[HSE06 (on a learned potential's structures, which DFT didn't relax again where its forces were small, with any size correction from that potential's own relaxations, and in HSE06's lattice)] NaLiS (P4/nmm), ion: Na, by: vacancy, directions: 1: HSE06 migration energy for vacancy-mediated Na diffusion along the most favorable pathway = 0.29 eV
[HSE06 fit to orders] rubidium ferrite (Pna2_1), transition: Néel: molecular-field Néel point (HSE06 fit to ordered spin states) = 1263 K, Curie–Weiss temperature ΘCW from a spin-model fit to HSE06 energies of magnetic orders = -1322 K, magnon bandwidth W from a fit to HSE06 energies of magnetic configurations = 130 meV, spin-wave velocity vsw from exchange constants fitted to magnetic orders in HSE06 = 41.1 km/s
[r²SCAN+DMFT at 600 K with a fixed double counting] MnOs2B2 (P-3m1), double counting: fixed, kelvin: 600: proportion of states on the magnetic ions at the poorer edge of the DMFT band gap, defined as 0 if the gap is absent or set by a broad band = 0.00 %
[r²SCAN+rVV10] Pt3P4 (Pbca): D_calc = 10.30 g/cm3, formation energy with respect to competing phases = 277 meV atom⁻¹, atomization energy per atom = 5.08 eV/atom, Fermi-level density of states = 0.17 per eV per atom
[r2SCAN] Cs2Ag3ZrF12 (C2): net magnetic moment μ = 0.00 Bohr magnetons per atom
[r²SCAN+rVV10] Sc3Hf2Co2Pd4In2Sb3 (I-4m2): K0 = 118 GPa
[r2SCAN] Ga3Ge2 (C2/m): enthalpy of formation = 0.03 eV/atom
[r2SCAN] ScCoIn2 (Fm-3m): K0 = 77 GPa
[r²SCAN+U] MnScO3 (P6_3cm): energy lowering from the trial's own spin structure to the most stable one found, whether collinear or non-collinear = 7.4 meV per magnetic atom, energy gain of noncollinear order at fixed geometry = 7.5 meV per magnetic atom, spin-spin angle θij of the nearest noncollinear pair = 120 degrees, energy gain of noncollinear order over the lowest collinear state = 7.4 meV per magnetic atom, noncoplanar energy gain ΔE vs. the lowest collinear or coplanar spin arrangement = 0.0 meV per magnetic atom, energy of the FM state above the lowest magnetic order (collinear or noncollinear) = 69 meV per magnetic atom
[r²SCAN+DMFT at 600 K with a fixed double counting] Mo3Mn (Fm-3m), double counting: fixed, bands: r2scan, kelvin: 600: proportion of states on the magnetic ions at the poorer edge of the DMFT band gap, defined as 0 if the gap is absent or set by a broad band = 0.00 %
[r2SCAN] ScPt (Cmcm): volume per atom = 18.6 Å3/atom [measured: ScPt (Pm-3m): volume = 17.48 Å³/atom (diffraction)]
[r²SCAN+rVV10] ZnScInSe4 (P2_1/c): volume per atom = 25.8 Å3/atom
[r2SCAN] ScFeGe (P-62m), (20-21) surface plane: γ_surf = 1.60 J m-2
[r2SCAN] CuMn4GaSe8 (F-43m): volume per atom = 21.3 Å3/atom
[r2SCAN] Co2Al2Si (P-4c2): enthalpy of formation = -0.30 eV/atom
[r2SCAN] Cr2GaGe (I4/mcm): enthalpy of formation = 0.05 eV/atom